DFT results

Ge2Y2Te5 (space group P-3m1) / GLLB-SC / mean electron mass 0.41 m_e
W3MoN4 (space group Pmm2) / DFT (PBE) / longest distance from W to its first shell of neighbours 2.215 Å
PtNi2Al3 (space group Fmm2) / CHGNet 0.3.0 (machine-learned potential) / volume 13.7 Å³/atom
CN3Ru2Ta2 (space group C2/m, monoclinic) / AM05 / density of states within about 0.2 eV of the Fermi level 0.441 states/eV per atom
Fe2MnNi2 (space group P4/mmm, tetragonal) / DFT (PBE) (remark: doubtful) / lattice constant a 2.499 Å / lattice constant c 17.98 Å / density 8.399 g/cm³ / mean distance to the nearest neighbour 2.499 Å / shortest distance from Ni to its first shell of neighbours 2.499 Å / longest distance from Ni to its first shell of neighbours 2.528 Å
ZrPtS2Se2 (space group P-3m1), +2.25% shear strain between [1-100] and [11-20] / r2SCAN+D3(BJ) / density of states within about 0.4 eV of the Fermi level 0.108 states/eV per atom
hcp Ir / r2SCAN meta-GGA / lowest optical phonon at the zone centre (negative if imaginary) 122.9 cm⁻¹
BaPd2CSe (space group P4mm) / PET-MAD-S 1.6 (machine-learned potential) / energy of formation -0.27 eV/atom
GeO4Zr (space group I-4m2, tetragonal), under an applied pressure of 4 GPa / DFT (PBEsol) (remark: without LO-TO splitting) / top optical phonon 742 cm-1; vs lab value: GeO4Zr (I41/a) at ambient pressure: highest zone-centre phonon = 802 cm⁻¹ (powder, Raman spectroscopy)
AsScSe2Te (space group R3m, rhombohedral) / MACE-MPA-0 (machine-learned potential) (remark: doubtful: it includes the strain energy of another functional's geometry) / energy of formation -0.70 eV/atom
rutile SnO2 (space group P42/mnm), +3.6% biaxial strain in the (001) plane, other dimensions held / LAK / energy relative to the unstrained cell 36.03 meV/atom / mean in-plane stress, positive in tension 12.21 GPa
C3GeSi4 (space group Pmm2, orthorhombic), under an applied pressure of 2 GPa / GFN1-xTB (tight binding) / density of states within about 0.2 eV of the Fermi level 0.139 states/eV per atom
La2Ag3Pd3Al4 (space group Amm2) / DFT (PBE) / lattice constant a 8.918 Å / lattice constant b 5.424 Å / lattice constant c 9.726 Å / density 7.261 g/cm³ / mean distance to the nearest neighbour 2.738 Å / shortest distance from La to its first shell of neighbours 3.031 Å
TiNiCu2Al8 (space group P422), +2.4% biaxial strain in the (110) plane / DFT (PBEsol) / volume 15.5 Å³/atom
ordered VTa0.5Nb0.5O4 (space group Imm2, orthorhombic) / PET-OMat-S (machine-learned potential) / shear modulus (Hill average) 82.25 GPa / Young's modulus (Hill average) 217.1 GPa / Poisson's ratio (Hill average) 0.320 / longitudinal speed of sound in a polycrystal 7.188 km/s / transverse speed of sound in a polycrystal 3.698 km/s / elastic Debye temperature 544.8 K
BiGeSb3Te7 (space group P3m1, trigonal) / r2SCAN+rVV10 / mean electron mass 0.15 m_e